Task: estimate the r2SCAN+U result for FeIn2SnO6 (space group Ibca).
Answer: incompressibility 168 GPa

Q: What does r2SCAN+rVV10 give for the (010) surface of orthorhombic MgSiN2 (space group Pna21)?
A: The surface energy per unit area is 2.35 J m-2.

Task: estimate the r2SCAN+rVV10 result for W₃RbTe₃(101̄0) (space group P6₃/m, #176).
Answer: surface energy per unit area 0.28 J m-2

Q: What does r²SCAN give for a dilute solid solution of copper in Ti₂HfC₂ (space group R3̄m, #166)?
A: The solution enthalpy ΔH_sol of copper is 0.73 eV, the Cu solution enthalpy at saturation is 1.12 eV, the ΔV per Cu atom is 8.5 Å3 and the enthalpy of solution at saturation relative to that from the pure element is 0.39 eV.

Q: What does BEEF-vdW, on RPBE's structures give for Pd₃Ni₃Hf₂(0001) (space group P3m1, #156) (slab: large)?
A: The ΔE_ads of C* (DFT, BEEF-vdW) is 3.68 eV, the ΔE_ads of O* (DFT, BEEF-vdW) is -0.47 eV and the carbon adsorption energy minus oxygen adsorption energy with the BEEF-vdW functional is 4.15 eV.

In experiments on Ag2SO4 (Fddd), the band gap is 3.86 eV (orthorhombic, powder, 300 K, UV-vis-NIR diffuse reflectance).
Q: What does HSE06 give for thenardite-type Ag₂SO₄?
A: The theoretical bandgap energy is 3.10 eV.

Q: What does PBE0 give for ThB₂O₅ (space group P2₁/c, #14)?
A: The total magnetic moment per atom is 0.00 μB per atom.

Task: estimate the r2SCAN+rVV10 result for Sc₂SbSe₂(0001) (space group R3̄m, #166).
Answer: surface energy per unit area 0.15 J m-2